Computed values

Q: What does vdW-DF-C09 give for CdAg2S2 (space group P-3m1) (remark: without LO-TO splitting)?
A: The highest Γ-point phonon frequency is 264 cm^-1.

Q: What does LDA give for rock-salt CsCl (space group Fm-3m) (remark: without LO-TO splitting)?
A: The highest Γ-point phonon frequency is 114 cm^-1.
In experiments on CsCl (Pm-3m), the highest zone-centre phonon is 101 cm⁻¹ (film, far-infrared transmission).